formula & space group & case & functional & remark & work function φ [eV] & experiment \\
\hline
PtCu5 & C2/m & (010) surface, 11.8 Å film & r²SCAN & - & 4.49 & - \\
PdPtSi$_2$Ti$_2$(100) surface & Pmn2$_1$ & 7.6 Å thick film & PBE & - & 4.49 & - \\
NiCuAl2 & Cm & (010) surface, 4.4 Å film & r²SCAN & - & 4.42 & - \\
AuIn(110) surface & P4/mmm & 8.0 Å thick film & PBE & - & 4.40 & - \\
Fe$_3$Ni$_2$(0001) surface & R$\bar{3}$m & 8.1 Å thick film & PBE & - & 3.82 & - \\
Ni3Sn4 & C2/m & (110) surface, 3.9 Å film & r²SCAN & - & 4.49 & - \\
YFeNiSi2 & I-4m2 & (100) surface, 3.8 Å film & RPBE & doubtful & 3.80 & - \\
alpha-CNb$_2$(100) surface & Pnma & 21.7 Å thick film & PBEsol & - & 3.35 & - \\
Co & - & thin film exposing the (111) face, approximately 8 Å thick, with Au on the outermost Co sites & PBEsol & - & 5.09 & - \\
HfZrC2 & P4/mmm & (110) surface, 4.7 Å film & LDA & doubtful & 3.45 & - \\
Pd2Ga & Pnma & (010) surface, 8.2 Å film & PBE & - & 4.57 & - \\
B$_2$FeMn & - & thin film exposing the (100) face, ~7 Å thick, indexed on the ordered crystal's axes, outermost Fe replaced by V & PBE & - & 4.33 & - \\
CoMoNiSi$_6$(100) surface & I4mm & 7.3 Å thick film & PBE & - & 4.71 & - \\
B20 CrSi(001) surface & - & 9.1 Å thick film & PBE & doubtful & 4.35 & CrSi (P213): work function 3.47 eV (298 K) \\
Co$_3$Pd(100) surface & Imm2 & 5.1 Å thick film & PBE & - & 4.20 & - \\
GeZr(001) surface & Fm$\bar{3}$m & 10.8 Å thick film & PBEsol & - & 4.39 & - \\
GeSb2S4 & - & neutral S-on-Sb antisite (site 2 of 2) in a sheet, 28-atom cell & rev-vdW-DF2 & doubtful & 6.07 & - \\
MnP-type GePt(100) surface & - & 8.7 Å thick film & PBE & - & 4.79 & - \\
Nb2CN & R-3m & (11-20) surface, 4.7 Å film & PBE & - & 3.99 & - \\
LuAuGe & P63mc & (11-20) surface, 6.7 Å film & r²SCAN & - & 4.40 & - \\
GeSe & - & $\mathrm{Br_{Se}}$ defect in a sheet, 1 out of 18 & RPBE & - & 3.22 & - \\
Ir$_2$MgSi(110) surface & Fm$\bar{3}$m & 8.4 Å thick film & optB88-vdW & - & 4.78 & - \\
Ta4RuNi & I422 & (100) surface, 6.3 Å film & PBE & - & 3.92 & - \\
bcc Fe(001) surface & - & 9.9 Å thick film & r²SCAN & - & 3.73 & work function 4.68 eV (bcc, single crystal, (001) face) \\
Cu$_2$GaSr(11$\bar{2}$0) surface & R$\bar{3}$m & 8.5 Å thick film & PBE+D3(BJ) & - & 3.54 & - \\
AlRuW(11$\bar{2}$0) surface & P3m1 & 4.2 Å thick film & PBEsol & - & 4.11 & - \\
Al$_2$CdPt(10$\bar{1}$0) surface & P$\bar{3}$m1 & 10.7 Å thick film & PBEsol & - & 4.12 & - \\
rock-salt CTa(001) surface & Fm$\bar{3}$m & 17.9 Å thick film & LDA & - & 3.81 & work function 4.3 eV ((001) face, experiment quoted from Aizawa) \\
CrN$_5$Ti$_2$Zr$_2$(010) surface & Immm & 8.7 Å thick film & PBEsol & - & 3.01 & - \\
fcc Li(001) surface & - & 4.3 Å thick film & PBEsol & - & 3.35 & Li (phase not stated): work function 2.9 eV (relatively uncertain value, field emission) \\
MoO$_8$ReW$_2$ & - & isolated sheet & PBEsol & - & 4.93 & - \\
Al & - & thin film exposing the (11$\bar{2}$0) face, ~10 Å thick & RPBE & - & 3.99 & - \\